Simulation summary

Calculations on Li2CaSiS4 (I-42m) with PBEsol yield an atomic volume of 18.8 Å³/atom.
With PET-MAD-S 1.6 (machine-learned potential), we obtain for In₂AlN₃ (P3̄m1) (+0.8% biaxial strain parallel to (0001)) an atomic volume of 11.3 Å³/atom.
Calculations on Ga5PAs4 (I-4m2) (-0.8% biaxial strain in the (001) plane) with HSE06 yield an atomic volume of 22.2 Å³/atom.
When Co (Fm-3m) is measured, the volume is 11.13 Å³/atom (291 K, diffraction). With PBEsol, we obtain for cobalt (Co) (R3̄m) an atomic volume of 10.4 Å³/atom.
With r2SCAN+SOC, we obtain for MoNi₅ (Cmmm) (at a pressure of 2 GPa) an atomic volume of 11.1 Å³/atom.
Measurements on IF5 (C2/c) find a volume of 15.91 Å³/atom (diffraction). With LDA, we obtain for iodine pentafluoride (IF₅) (Cmc2₁) an atomic volume of 14.0 Å³/atom.
With r2SCAN+D3(BJ)-ATM, we obtain for InAl₄Sb₅ (I4̄m2) (-2.4% biaxial strain parallel to (001)) an atomic volume of 29.4 Å³/atom.
In the lab, AuCu3 (Pm-3m) shows a volume of 13.08 Å³/atom (diffraction). With r2SCAN, we obtain for AuCu3 (I4/mmm) an atomic volume of 13.0 Å³/atom.
With r2SCAN, we obtain for SrCaCdAsSb (Cmc21) an atomic volume of 29.6 Å³/atom.
Calculations on CaCuAgIn (F4̄3m) with MS1 yield an atomic volume of 20.1 Å³/atom.
With r2SCAN, we obtain for Cs₂LiYI₆ (Fm3̄m) an atomic volume of 43.3 Å³/atom.
Calculations on GaAl₃As₂Sb₂ (P3m1) with r2SCAN+rVV10+SOC yield an atomic volume of 25.8 Å³/atom.
Calculations on NbCoNiAl (F4̄3m) (under uniaxial strain of +2% in the [111] direction) with SevenNet-l3i5 (machine-learned potential) yield an atomic volume of 13.3 Å³/atom.
With r2SCAN, we obtain for MgCdB4C4 (P2/m) an atomic volume of 10.0 Å³/atom.
With PBEsol, we obtain for TiOs₂Sn (Fm3̄m) an atomic volume of 15.4 Å³/atom.
With GFN1-xTB (tight binding), we obtain for Ga₃AlN₄ (I4̄2m) (under uniaxial strain of -3% in the [001] direction) an atomic volume of 12.6 Å³/atom.
With LDA, we obtain for Sr₂PtZn (Amm2) an atomic volume of 26.5 Å³/atom.
Calculations on Li₂PbGeS₄ (I4̄2m) with PBEsol yield an atomic volume of 20.3 Å³/atom.
Calculations on niobium diphosphide (NbP₂) (C2/m) (+0.5% biaxial strain parallel to (001)) with SCAN+rVV10 yield an atomic volume of 16.0 Å³/atom.
With PBEsol, we obtain for KAgF₆ (R3̄m) (at a pressure of 4.5 GPa) an atomic volume of 13.0 Å³/atom.
Calculations on HfV₂S₆ (P3̄1m) with r2SCAN+D3(BJ) yield an atomic volume of 19.0 Å³/atom.
Calculations on ZrGaAl₂ (I4/mmm) (at a pressure of 20 GPa) with vdW-DF3-opt1 yield an atomic volume of 15.1 Å³/atom.
With MACE-MPA-0 (machine-learned potential), we obtain for TiGe (Cmcm) an atomic volume of 16.0 Å³/atom.
With PET-OMAD-S (machine-learned potential), we obtain for MgCdZnSe₃ (Imm2) an atomic volume of 25.5 Å³/atom.